Task: estimate the r2SCAN meta-GGA result for LiScPdGe (No. 215).
Answer: volume 16.3 Å3/atom

Task: estimate the GGA-PBEsol result for Co<sub>3</sub>Pd<sub>2</sub>Ge<sub>3</sub> (No. 156) (on the lattice of Co3Pd2Ni3).
Answer: average nearest-neighbor distance 2.438 Å and Ge-site bond length averaged over the 12 nearest neighbours 2.532 Å

Q: What does MS2 give for Cs<sub>2</sub>SiH<sub>6</sub> (No. 225) (+2% uniaxial strain along [001], other dimensions held) (remark: doubtful)?
A: The direction-averaged hole mass m<sub>h</sub> (harmonic mean) is 2.134 m_0.

Q: What does r2SCAN meta-GGA give for CsRhS<sub>2</sub> (No. 166)?
A: The effective mass of electrons is 0.42 m_0.

Task: estimate the rev-vdW-DF2 result for MgAu<sub>2</sub>F<sub>12</sub> (No. 115).
Answer: theoretical band gap 1.26 eV

Q: What does r2SCAN+rVV10 give for COS (R3m) (-1% biaxial strain in the (10-10) plane)?
A: The effective mass of electrons is 1.48 m_0.

Q: What does HSE06 hybrid DFT give for TaMoRh8 (Cmmm) (-1% biaxial strain in the (001) plane)?
A: The mean density of states in a window of roughly ±0.2 eV centred on E<sub>F</sub> is 0.670 states/eV per atom, the E(ε) − E(0) is 3.680 meV atom⁻¹ and the average in-plane stress (σ<sub>xx</sub> + σ<sub>yy</sub>)/2 (tensile > 0) is -4.202 GPa.

Task: estimate the GGA-PBEsol result for NiCu<sub>6</sub>In (No. 187).
Answer: ΔE<sub>f</sub> 0.04 eV/atom

Q: What does MACE-MPA-0 (machine-learned potential) give for NpRu<sub>2</sub>Si<sub>2</sub> (No. 139)?
A: The bulk modulus B<sub>0</sub> is 140 GPa.

Task: estimate the HLE16 result for ZnSb<sub>2</sub>O<sub>6</sub> (No. 12).
Answer: theoretical band gap 1.14 eV
As measured, ZnSb2O6 (P42/mnm) has a band gap of 3.31 eV (single crystal, 295 K, UV-vis absorption edge).

Q: What does HSE06 hybrid DFT give for BeMg<sub>3</sub>S<sub>2</sub>Se<sub>2</sub> (No. 160) (-1.5% biaxial strain in the (10-10) plane)?
A: The effective mass of electrons is 0.26 m_0.

Q: What does TM give for ordered Sn<sub>0.5</sub>Ge<sub>0.5</sub>Se<sub>0.25</sub>S<sub>0.25</sub>Te<sub>0.5</sub> (No. 6) (at 1 GPa)?
A: The theoretical E<sub>g</sub> (direct) is 0.239 eV.